Calculated properties

Calculations on As2 B1 In2 Sb1 (Imm2) with WC yield an E_form of 0.04 eV/atom. In experiments on Ti2N (I41/amd), the volume is 12.58 Å³/atom (diffraction). With HSE12s+SOC, we obtain for Ti2N (P63/mmc) a volume per atom of 12.4 Å^3/atom. With PBEsol, we obtain for WC-type NbN a N(E) within ~0.4 eV of EF of 0.157 states/eV per atom. Experiment gives Cs2AgBiBr6 (Fm-3m) a smallest direct gap of 2.5 eV (film, optical absorption). With r2SCAN, we obtain for Cs2AgBiBr6 double perovskite a calculated minimum vertical band gap of 2.689 eV. With HSE06, we obtain for ordered Cd0.75Zn0.25Te (Amm2) (uniaxially strained by -3% along [100]) a lowest zone-centre optic mode frequency (negative when imaginary) of 30.41 cm^-1. With LDA, we obtain for GaSbS2 (P2/c) a volume per atom of 21.1 Å^3/atom. With optB86b-vdW, we obtain for La1 N2 Zr1 (R-3m) a N(E) within ~0.2 eV of EF of 0.271 states/eV per atom and a mean magnitude of the group velocity on the Fermi surface of 7.253 10⁵ m/s. Calculations on Ga1 Pd2 Sc1 (P4/mmm) with PET-OMAD-S (machine-learned potential) yield a bulk modulus B of 125 GPa. With r2SCAN+SOC, we obtain for La1 P1 S1 Sr1 (R3m) a volume per atom of 28.1 Å^3/atom. Calculations on ordered Cd0.5Zn0.5Sn0.5Ge0.5O2 (Pm) with r2SCAN+D3(BJ) (remark: without LO-TO splitting) yield an ω_max(Γ) of 620 cm^-1. Calculations on ordered BaHf0.5Zr0.5O3 (Fm-3m) (ε_biax = -3% in the (001) plane, all other strains zero) with HSE06 (remark: without LO-TO splitting) yield an ω_max(Γ) of 912 cm^-1. With PBEsol, we obtain for HfTi5C6 (P-3m1) a N(E) within ~0.4 eV of EF of 0.161 states/eV per atom, a GH of 186.1 GPa, an isotropic Young's modulus in the Voigt–Reuss–Hill (VRH) scheme of 451.4 GPa, an elastic tensor component C11 of 503.6 GPa, an elastic tensor component C12 of 136.3 GPa and an elastic tensor component C13 of 147.0 GPa.